With r²SCAN+D3, we obtain for ferroelectric LiNbO3 an electronic permittivity of 4.94. When it is measured, the electronic permittivity is 4.5 (single crystal, at 1060 nm, square of refractive index at 1.06 um). With HSE06, we obtain for YAG (Y3Al5O12) (space group Ia-3d) an electronic permittivity of 3.30. In the lab, Y3Al5O12 (Ia-3d) shows an electronic permittivity of 3.5 (garnet). Calculations on zinc-blende BeS (space group F-43m) with HSE06+D3 yield a calculated band gap of 3.98 eV. In experiments on BeS (F-43m), the band gap is 5.5 eV. Calculations on F6 Gd1 K3 (space group P2_1/c) with r²SCAN0 yield a lattice constant a of 6.323 Å, a lattice constant b of 6.589 Å, a lattice constant c of 10.860 Å and a cell angle β of 124.02 degrees. Experimentally, it has a = 6.376, b = 6.592 Å (single crystal, single-crystal X-ray diffraction, on the paper's own axes).